First-principles data

| formula | symmetry | case | theory | remark | result | observed |
|---|---|---|---|---|---|---|
| Ge1 Hf1 O8 Si2 | Immm | neutral antisite Si on the Hf sublattice (Si_{Hf}), simulation box of 48 atoms | DFT-r2SCAN | - | average nearest-neighbor outward relaxation at the defect site -0.200 Å; maximum host-atom displacement Δr_max 0.213 Å | - |
| Pd2 Sc1 Y1 | Immm | - | DFT-PBEsol | - | computed E_gap 0.00 eV | - |
| Ni2AuSe3 | P-3m1 | In substituting for Au, 1 in 6 | DFT-r2SCAN | - | energy of substitution -1.30 eV | - |
| Ni4 S1 | P-421c | (001) face, 7.5 Å thick | MS1 | doubtful: it includes the strain energy of another functional's geometry | E_surf 1.84 J/m^2 | - |
| ordered HgS0.5Se0.5 | I-42d | - | DFT-PBEsol | - | VRH shear modulus G 15.02 GPa; E_Hill 41.33 GPa; elastic stiffness constant C11 66.22 GPa; elastic stiffness constant C12 50.21 GPa; elastic stiffness constant C13 50.33 GPa; elastic stiffness constant C33 66.05 GPa | - |
| Co2PtCu4Al3 | P3m1 | neutral Co vacancy (11-fold site), 30-atom cell | DFT-r2SCAN | - | average nearest-neighbor outward relaxation at the defect site -0.025 Å; maximum host-atom displacement Δr_max 0.201 Å | - |
| Ga2 Ge2 La1 | P-3m1 | (11-20) face, 8.8 Å thick | DFT (LDA) | doubtful: it includes the strain energy of another functional's geometry | E_surf 0.93 J/m^2 | - |
| Br6 Cd1 V2 | - | neutral Br vacancy (Vac_{Br}) (next to 3 V) in a sheet, simulation box of 27 atoms | DFT (LDA) | not the ground state | net spin magnetization integrated over the cell 19 Bohr magnetons; largest local magnetic moment (spin contribution) 3.068 Bohr magnetons | - |
| C49 TiSi2 | Cmcm | (110) face, 13.6 Å thick | DFT-r2SCAN | - | mean nearest-neighbor separation 2.467 Å; film thickness (nucleus to nucleus) 12.51 Å; minimum interatomic distance 2.370 Å | - |
| Al1 V5 | Cmmm | (100) face, 8.6 Å thick | DFT-r2SCAN | - | E_surf 2.62 J/m^2 | - |
| pyrite-type GeN2 | Pa-3 | (001) face, 9.4 Å thick | DFT-HSE06 | - | E_vac − E_CBM 3.14 eV | - |
| ordered In0.75Ga0.25P0.25As0.75 | P3m1 | - | PET-OMAD-S (machine-learned potential) | - | average volume per atom 26.2 Å³/atom | - |
| Ru4Ir5Co3 | P3m1 | - | DFT-r2SCAN | doubtful | net spin magnetization integrated over the cell 16.24 Bohr magnetons | - |
| Si1 Sn3 Zr5 | P63/mcm | neutral antisite Si on the Sn sublattice (Si_{Sn}), simulation box of 36 atoms | DFT-HSE06 | - | near-Fermi-level density of states (DOS, window half-width ≈ 0.4 eV) 0.455 states/eV per atom | - |
| Cu2 Ge3 Sr3 | Cmcm | (001) face, 7.9 Å thick | WC | - | near-Fermi-level density of states (DOS, window half-width ≈ 0.2 eV) 0.949 states/eV per atom | - |
| Ir1 Ru2 Si3 | P4/mmm | neutral Ru vacancy (V_{Ru}), simulation box of 24 atoms | DFT-r2SCAN | - | near-Fermi-level density of states (DOS, window half-width ≈ 0.4 eV) 0.359 states/eV per atom | - |
| In3 Mg12 Pd1 | P4/mmm | - | vdW-DF-C09 | - | near-Fermi-level density of states (DOS, window half-width ≈ 0.4 eV) 0.409 states/eV per atom | - |
| Ag2AuSn4 | C2/m | - | DFT-HSE06 | - | computed E_gap 0.00 eV | - |
| Hf1 N4 Sc5 | C2/m | (100) face, 13.4 Å thick | SG4 | - | WF 2.58 eV | - |
| La3Y12Sc | P4/mmm | neutral Sc-on-La antisite (site 2 of 2), 32-atom cell, from the pure elements | PET-MAD-S 1.6 (machine-learned potential) | - | defect formation energy 0.33 eV | - |
| HfWSi | Pnma | K substituting for Hf, 1 in 8 | HISS | - | near-Fermi-level density of states (DOS, window half-width ≈ 0.4 eV) 0.216 states/eV per atom | - |
| Co1 Ga1 Pd1 Ti1 | F-43m | - | DFT-PBEsol | - | lattice constant a 5.980 Å | - |
| Cu2HgSnTe4 | I-42m | Be substituting for Cu, 1 in 8 | r²SCAN-L | - | computed energy gap between occupied and unoccupied states 0.000 eV | - |
| wurtzite InP | P63mc | As substituting for P, 1 in 18 | DFT-r2SCAN | - | lattice constant a 4.177 Å; c 6.859 Å; average distance from the dopant site to its 4 nearest neighbors 2.620 Å; ΔV_atom/V_atom 0.558 % | - |
| Au3Sn2Bi2 | C2/m | (110) surface, 8.1 Å film | HISS | doubtful: it includes the strain energy of another functional's geometry | E_surf 0.45 J/m^2 | - |
| Co2 Ga4 Hf3 | P3 | neutral Co vacancy (V_{Co}) (next to 6 Ga and 3 Hf), relative to the pure elements, supercell of 27 atoms | PET-OMat-S (machine-learned potential) | - | defect formation energy 1.41 eV | - |
| Al7 As2 P5 | Cm | substitutional Sn impurity at the Al site (Sn_{Al}) (site 6 of 7), substitution level 1/21 | DFT-HSE06 | - | computed largest energy gap near the Fermi level 2.040 eV; computed energy gap between occupied and unoccupied states 0.000 eV | - |
| ordered Ta0.8125Nb0.1875 | Amm2 | - | MS0 | - | near-Fermi-level density of states (DOS, window half-width ≈ 0.4 eV) 1.305 states/eV per atom | - |
| In1 Sn4 Sr1 | Immm | neutral Sr vacancy (V_{Sr}), simulation box of 24 atoms | DFT-HSE06 | - | near-Fermi-level density of states (DOS, window half-width ≈ 0.4 eV) 0.393 states/eV per atom | - |
| CdSnO3 | P21/m | - | DFT-PBEsol | - | computed direct gap Eg,dir 0.835 eV | CdSnO3 (Pnma): band gap = 3.0 eV (powder) |
| Cd2 Se4 Sn1 | I-42m | substitutional Sb impurity at the Se site (Sb_{Se}), substitution level 1/20 | DFT-PBEsol | - | energy of substitution 1.72 eV | - |
| Cu2 S5 Sr2 U1 | C2/m | (010) face, 7.8 Å thick | DFT-r2SCAN | - | E_vac − E_CBM 3.92 eV | - |